Compound; Space group; Functional; Remark; Result; expt.
Sr₅PtBi₃; P6₃/mcm; r²SCAN+rVV10; the magnetic order is undecided; "maximum local magnetic moment 0.04 μ_B; μ_0M_s 0.01 T; modulus of the electron spin polarization P(EF) 23 %; min(E_non-FM) − EFM 0.0 meV per magnetic atom"; -
Ni8Cr2O11; P-1; r²SCAN+U; -; "maximum local magnetic moment 2.47 μ_B; min(E_non-FM) − EFM -68 meV per magnetic atom"; -
V3Tc2Al; Cmmm; r2SCAN meta-GGA; the magnetic order is undecided; "maximum local magnetic moment 0.89 μ_B; μ_0M_s 0.23 T; modulus of the electron spin polarization P(EF) 64 %; min(E_non-FM) − EFM 1 meV per magnetic atom"; -
GdSnI₈O₂₃Cl; P1; rev-vdW-DF2; the magnetic order is undecided; "maximum local magnetic moment 6.78 μ_B; μ_0M_s 0.14 T"; -
FeVO₃; R3̄; r²SCAN+U; -; "maximum local magnetic moment 3.87 μ_B; μ_0M_s 0.69 T; min(E_non-FM) − EFM -181.7 meV per magnetic atom"; FeVO3 (phase not stated): saturation moment per atom = 0.03 μB (4.2 K, at 11 kG, weak net moment, vibrating coil magnetometer)
Ti3CuAu2; Pmma; r2SCAN meta-GGA; the magnetic order is undecided; "maximum local magnetic moment 0.93 μ_B; μ_0M_s 0.00 T; modulus of the electron spin polarization P(EF) 0.00 %"; -
KNi₃SbO₆; C2/m; r²SCAN+U; the magnetic order is undecided; "maximum local magnetic moment 1.69 μ_B; μ_0M_s 0.18 T; min(E_non-FM) − EFM -32 meV per magnetic atom"; -
CsGdO₂; R3̄m; HSE06 hybrid DFT; -; "maximum local magnetic moment 6.89 μ_B; μ_0M_s 0.00 T; min(E_non-FM) − EFM -2 meV per magnetic atom"; -
Ni₄₃Au₁₄BeSi; P3; r2SCAN meta-GGA; the magnetic order is undecided; "maximum local magnetic moment 0.81 μ_B; μ_0M_s 0.47 T; modulus of the electron spin polarization P(EF) 64 %; min(E_non-FM) − EFM 0.0 meV per magnetic atom"; -
Nb4CrSi3; I4/mcm; r2SCAN meta-GGA; -; "maximum local magnetic moment 2.49 μ_B; μ_0M_s 0.00 T; modulus of the electron spin polarization P(EF) 0.00 %; min(E_non-FM) − EFM -288 meV per magnetic atom"; -
KGdCuWO₆; P2₁; r2SCAN meta-GGA; -; "maximum local magnetic moment 6.84 μ_B; μ_0M_s 0.00 T; min(E_non-FM) − EFM -7 meV per magnetic atom"; -
Ag₄Ru₆O₁₉; I23; r2SCAN meta-GGA; -; "maximum local magnetic moment 0.95 μ_B; μ_0M_s 0.04 T; modulus of the electron spin polarization P(EF) 48 %; min(E_non-FM) − EFM -93 meV per magnetic atom"; -
CaLa2Gd2MgSi2O12; I41/acd; r2SCAN meta-GGA; the magnetic order is undecided; "maximum local magnetic moment 6.83 μ_B; μ_0M_s 0.59 T; min(E_non-FM) − EFM 0.0 meV per magnetic atom"; -
Ti₃Co₄Sb₃; Imm2; r2SCAN meta-GGA; -; "maximum local magnetic moment 1.50 μ_B; μ_0M_s 0.22 T; modulus of the electron spin polarization P(EF) 100 %; min(E_non-FM) − EFM 19 meV per magnetic atom"; -
Ni16CoSi7O32; P1; r²SCAN+U; -; "maximum local magnetic moment 1.81 μ_B; μ_0M_s 0.14 T; min(E_non-FM) − EFM -13 meV per magnetic atom"; -
CoCdGe; P4/nmm; r2SCAN meta-GGA; -; "maximum local magnetic moment 0.75 μ_B; μ_0M_s 0.16 T; modulus of the electron spin polarization P(EF) 39 %; min(E_non-FM) − EFM 6 meV per magnetic atom"; -
Ti₄Sn₂O₉; C2; r2SCAN meta-GGA; -; "maximum local magnetic moment 0.42 μ_B; μ_0M_s 0.00 T; min(E_non-FM) − EFM -15 meV per magnetic atom"; -
NiMn3O8·4H2O; P-1; r²SCAN+rVV10; -; "maximum local magnetic moment 2.49 μ_B; μ_0M_s 0.00 T; min(E_non-FM) − EFM -15 meV per magnetic atom"; -
Eu₄ZrN₄; R3̄m; r2SCAN meta-GGA; -; "maximum local magnetic moment 6.47 μ_B; μ_0M_s 0.00 T; modulus of the electron spin polarization P(EF) 0.00 %; min(E_non-FM) − EFM -11 meV per magnetic atom"; -
Cu2Pt2Ru3IrO16; Imm2; r2SCAN meta-GGA; the magnetic order is undecided; "maximum local magnetic moment 0.75 μ_B; μ_0M_s 0.06 T; modulus of the electron spin polarization P(EF) 9 %; min(E_non-FM) − EFM -23.8 meV per magnetic atom"; -
Y₄SiN₄; Cmcm; r2SCAN meta-GGA; the magnetic order is undecided; "maximum local magnetic moment 0.07 μ_B; μ_0M_s 0.03 T; modulus of the electron spin polarization P(EF) 5 %"; -
Ni₆SiO₈; Fm3̄m; r²SCAN+U; -; "maximum local magnetic moment 1.66 μ_B; μ_0M_s 0.00 T; min(E_non-FM) − EFM -96.2 meV per magnetic atom"; -
ramsdellite manganese(IV) oxide; Pnma; r²SCAN+U; -; "maximum local magnetic moment 2.59 μ_B; μ_0M_s 0.00 T; min(E_non-FM) − EFM -25 meV per magnetic atom"; MnO2 (P42/mnm): ordered moment = 2.34 μB (for Mn)
Y2ZnMn4Te4O24; P-1; r²SCAN+U; -; "maximum local magnetic moment 2.54 μ_B; μ_0M_s 0.00 T; min(E_non-FM) − EFM -1 meV per magnetic atom"; -